Calculated properties

| Crystal | Space group | System | Functional | Remark | Result | expt. |
|---|---|---|---|---|---|---|
| strontium calcium titanium oxide (SrCaTi2O6) | P4/mmm, no. 123 | - | DFT (PBEsol) | - | elastic constant C33 358.1 GPa; elastic constant C44 102.6 GPa; VRH Poisson's ratio 0.250; vL (polycrystal) 8.581 km/s; polycrystalline shear wave velocity 4.952 km/s; elastic-constant Debye temperature TD 724.0 K | - |
| hafnium niobium titanium silicide (HfNbTi2Si4) | Pmmm, no. 47 | -2% biaxial strain in the (001) plane | DFT (PBEsol) | - | volume per atom 15 Å^3/atom | - |
| AuSbO2 | R-3m | - | DFT (PBEsol) | doubtful | formation energy from the elements -0.6 eV per atom | - |
| AgInAu2Sn | P3m1 | - | SevenNet-0 (machine-learned potential) | - | volume per atom 23 Å^3/atom | - |
| antimony(III) oxide | Pccn, no. 56 | +3% biaxial strain in the (001) plane | DFT (PBEsol) | - | volume per atom 17 Å^3/atom | unstrained Sb2O3 (Pccn): volume = 16.56 Å³/atom (diffraction) |
| ordered W0.25Mo0.75N | C2/m, no. 12 | -2.4% biaxial strain in the (100) plane | DFT (r2SCAN) | doubtful: the cell may not be fully relaxed | electronic density of states near the Fermi level (within about 0.2 eV) 0.460 states/eV per atom | - |
| ordered AlP0.5As0.5 | R3m, no. 160 | - | SevenNet-0+D3(BJ) (machine-learned potential) | - | elastic constant C44 27.60 GPa; VRH Poisson's ratio 0.334; estimated Vickers hardness (empirical correlation) 4.915 GPa; vL (polycrystal) 6.504 km/s; polycrystalline shear wave velocity 3.246 km/s; elastic-constant Debye temperature TD 390.0 K | - |
| gold palladium silicide (AuPdSi2) | Cmcm, no. 63 | - | DFT (PBE) | - | formation energy from the elements -0.1 eV per atom | - |
| anatase-type tin dioxide | - | - | DFT (PBE) | - | theoretical direct band gap 1.923 eV | SnO2 (rutile, P42/mnm): band gap = 3.8 eV (powder, UV-vis-NIR diffuse reflectance) |
| La2MoN2O2 | P-6m2 | at 2.5 GPa | HSEsol | - | largest on-site spin moment 0.892 Bohr magnetons | - |
| Pt-Hg-In compound PtHgIn | P3m1, no. 156 | -1.2% biaxial strain in the (0001) plane | DFT (r2SCAN) | - | electronic density of states near the Fermi level (within about 0.2 eV) 0.372 states/eV per atom; E_strained − E_unstrained 2.101 meV per atom; mean in-plane normal stress in the tension-positive convention -1.390 GPa | - |
| CdTeMoO6 | - | sheet | DFT (LDA) | - | electron affinity 5.1 eV | - |
| Ag3In3PbSb | Pm | - | DFT (r2SCAN) | - | electronic density of states near the Fermi level (within about 0.2 eV) 0.379 states/eV per atom | - |
| HfSi5N8 | Pm, no. 6 | on the lattice of GeSi5N8 | DFT (r2SCAN) | - | theoretical E_gap 3.6 eV | - |
| cobalt nickel germanide (Co3NiGe2) | Pm, no. 6 | +1.5% shear strain between [100] and [010] | vdW-DF-cx | - | electronic density of states near the Fermi level (within about 0.4 eV) 0.996 states/eV per atom; near-EF spin polarization -16.95 %; largest on-site spin moment 0.504 Bohr magnetons | - |
| ordered Cd0.5Hg0.5Se | P3m1, no. 156 | - | PET-OMat-S (machine-learned potential) | - | formation energy from the elements -0.4 eV per atom | - |
| ruthenium palladium nickel silicide (Ru2PdNiSi8) | P2/m, no. 10 | - | DFT (r2SCAN) | - | electronic density of states near the Fermi level (within about 0.4 eV) 0.338 states/eV per atom | - |
| MgFe2O4 | I41/amd | -0.8% uniaxial strain along [100] | rigid-ion Morse (force field) | doubtful | E_strained − E_unstrained 0.419 meV per atom; σ (uniaxial, tension positive) -1.594 GPa | - |
| vanadium cobalt bismuth antimonide (V10CoBiSb4) | I422, no. 97 | - | DFT (PBE) | - | unit cell dimension a 10.11 angstrom; unit cell dimension c 5.049 angstrom | - |
| V | Im-3m | - | SCAN | - | volume per atom 13 Å^3/atom | volume = 13.72 Å³/atom (diffraction) |
| FeOCl-type titanium nitride bromide | - | - | WC | - | theoretical direct band gap 0.547 eV | - |
| zinc-blende HfC | F-43m | at 8 GPa | HSE06@PBE | - | theoretical direct band gap 0.759 eV | - |
| lithium thiophosphate | I-42m, no. 121 | at 2.5 GPa | DFT (PBE) | - | volume per atom 19 Å^3/atom | - |
| copper thallium selenide (Cu2TlSe2) | I4/mmm, no. 139 | -1.5% uniaxial strain along [100] | DFT (r2SCAN) | - | volume per atom 21 Å^3/atom | - |